Computed values

In the lab, PbTiO3 (Pm-3m) shows a C11 of 234 GPa (cubic paraelectric, 783 K) and a C44 of 62 GPa (cubic paraelectric, 783 K). In the lab, PbTiO3 (P4mm) shows a Young's modulus of 81 GPa (298 K). When cubic PbTiO3 (space group Pm-3m) is calculated with PBEsol+U, the Voigt–Reuss–Hill shear modulus is 99.05 GPa, the Hill Young's modulus EH is 252.3 GPa, the elastic modulus C11 is 322.5 GPa, the elastic modulus C12 is 117.7 GPa and the elastic modulus C44 is 96.87 GPa. We ran SevenNet-0 (machine-learned potential) on the lanthanum yttrium vanadium oxide LaYV₂O₆ (space group No. 31) and found that its Voigt–Reuss–Hill shear modulus is 36.02 GPa and its Hill Young's modulus EH is 100.2 GPa. When the indium gallium phosphide In₂GaP₃ (space group No. 156) is calculated with PET-OMat-S (machine-learned potential), the Voigt–Reuss–Hill shear modulus is 34.70 GPa, the Hill Young's modulus EH is 87.78 GPa, the elastic modulus C11 is 112.3 GPa, the elastic modulus C12 is 38.74 GPa, the elastic modulus C13 is 32.40 GPa and the elastic modulus C33 is 128.8 GPa. We ran PET-OMAD-S (machine-learned potential) on half-Heusler ScNiSb and found that its Voigt–Reuss–Hill shear modulus is 62.88 GPa, its Hill Young's modulus EH is 158.0 GPa, its elastic modulus C11 is 197.1 GPa, its elastic modulus C12 is 63.73 GPa, its elastic modulus C44 is 60.48 GPa and its Poisson's ratio from the Hill-averaged bulk and shear moduli is 0.257. When the lithium indium telluride LiInTe₂ (space group No. 160) is calculated with PET-OMat-S+D3(BJ) (machine-learned potential), the Voigt–Reuss–Hill shear modulus is 9.47 GPa, the Hill Young's modulus EH is 25.27 GPa, the elastic modulus C11 is 45.23 GPa, the elastic modulus C12 is 24.99 GPa, the elastic modulus C13 is 14.25 GPa and the elastic modulus C33 is 36.36 GPa. We ran Stillinger-Weber (force field) on ordered Cd₀.₄Zn₀.₆S₀.₆Se₀.₄ (space group No. 160) and found that its Voigt–Reuss–Hill shear modulus is 35.49 GPa, its Hill Young's modulus EH is 91.30 GPa, its elastic modulus C11 is 122.2 GPa, its elastic modulus C12 is 46.42 GPa, its elastic modulus C13 is 44.46 GPa and its elastic modulus C33 is 125.8 GPa. Measurements on BAs (cubic, F-43m) find a shear modulus of 128 GPa and a Young's modulus of 388 GPa (single crystal). We ran LDA on BAs (space group P63/mmc) (remark: doubtful) and found that its Voigt–Reuss–Hill shear modulus is 40.72 GPa, its Hill Young's modulus EH is 100.4 GPa, its elastic modulus C11 is 344.2 GPa, its elastic modulus C12 is 107.9 GPa, its elastic modulus C13 is -2.18 GPa and its elastic modulus C33 is 26.21 GPa. Experimentally, Ni (Fm-3m) has a shear modulus of 76 GPa (fcc), a Young's modulus of 207 GPa, a C11 of 261 GPa, a C12 of 150 GPa (10 MHz pulse-echo), a C44 of 123.5 GPa (fcc, single crystal, 300 K, adiabatic) and a Poisson's ratio of 0.3 (fcc, 298 K). When Ni (space group Fm-3m) is calculated with MEAM (force field), the Voigt–Reuss–Hill shear modulus is 93.11 GPa, the Hill Young's modulus EH is 239.8 GPa, the elastic modulus C11 is 261.7 GPa, the elastic modulus C12 is 151.1 GPa, the elastic modulus C44 is 132.0 GPa and the Poisson's ratio from the Hill-averaged bulk and shear moduli is 0.287. When the hafnium molybdenum nitride Hf₃MoN₄ (space group No. 44) is calculated with PET-OMat-S (machine-learned potential), the Voigt–Reuss–Hill shear modulus is 145.4 GPa, the Hill Young's modulus EH is 368.9 GPa, the Poisson's ratio from the Hill-averaged bulk and shear moduli is 0.269, the longitudinal wave velocity of the polycrystalline aggregate is 6.013 km/s, the vt (polycrystal) is 3.380 km/s and the θD from elastic constants is 500.2 K. When wurtzite AlP is calculated with r2SCAN+D3(BJ), the Voigt–Reuss–Hill shear modulus is 49.90 GPa, the Hill Young's modulus EH is 126.9 GPa, the elastic modulus C11 is 166.3 GPa, the elastic modulus C12 is 64.17 GPa and the elastic modulus C13 is 45.87 GPa. We ran LDA on the cesium lead iodide CsPbI₃ (space group No. 221) (constrained to the CsPbBr₃ lattice) and found that its Voigt–Reuss–Hill shear modulus is 14.12 GPa, its Hill Young's modulus EH is 38.43 GPa, its elastic modulus C11 is 110.9 GPa, its elastic modulus C12 is 13.79 GPa, its elastic modulus C44 is 4.04 GPa and its Poisson's ratio from the Hill-averaged bulk and shear moduli is 0.361. As measured, Sn (I41/amd) has a shear modulus of 19 GPa (single crystal). As measured, Sn (β, I41/amd) has a Young's modulus of 54 GPa. We ran PET-OMAD-S (machine-learned potential) on bct Sn (space group No. 139) and found that its Voigt–Reuss–Hill shear modulus is 7.94 GPa, its Hill Young's modulus EH is 22.68 GPa, its elastic modulus C11 is 67.59 GPa, its elastic modulus C12 is 53.19 GPa, its elastic modulus C13 is 49.13 GPa and its elastic modulus C33 is 51.51 GPa.